First-principles data

Calculations on SrH₄N₂ [I4₁/amd, no. 141] with HSE06 yield a calculated minimum direct band gap of 3.891 eV. Calculations on CdZn₄Te₅ [Cm, no. 8] with sX-LDA yield a calculated minimum direct band gap of 1.707 eV. Calculations on the (100) surface plane of Mg₂Cd₃S₅ [I-4m2, no. 119] (8.2 Å film) with r²SCAN yield a calculated minimum direct band gap of 2.609 eV. Calculations on the (100) surface plane of AlTiTaO₆ [P4₂nm, no. 102] (9.2 Å film) with HSE06 yield a calculated minimum direct band gap of 4.188 eV. Calculations on AuAlClBr₃ [P1, no. 1] with r²SCAN+D4 yield a calculated minimum direct band gap of 3.560 eV. With PBEsol, we obtain for RuAs₃ [P-1, no. 2] a calculated minimum direct band gap of 0.842 eV. Calculations on the (010) surface plane of R-Nb₂O₅ (5.7 Å film) with HSE06 yield a calculated minimum direct band gap of 4.171 eV. Measurements on bulk Nb2O5 (orthorhombic T-phase, Pbam) find a band gap of 3.42 eV (powder, UV-vis spectroscopy). With PBEsol, we obtain for the (100) surface of NbSiC2 [Pmn21] (6.3 Å film) (remark: doubtful: the gap is so narrow that the bands may be crossed or inverted) a calculated minimum direct band gap of 0.221 eV. With HSE06, we obtain for the (001) surface plane of IrInO₄ [P2/c, no. 13] (7.9 Å film) (remark: doubtful) a calculated minimum direct band gap of 0.480 eV. Calculations on the (101) surface plane of MgS [P4₂/mnm, no. 136] (10.5 Å film) with PBEsol yield a calculated minimum direct band gap of 3.063 eV. With SCAN, we obtain for LaPbO2Cl [P21/m] a calculated minimum direct band gap of 3.621 eV. With HISS, we obtain for the (010) surface of BaCaC2O6 [P21/m] (7.8 Å film) a calculated minimum direct band gap of 6.332 eV.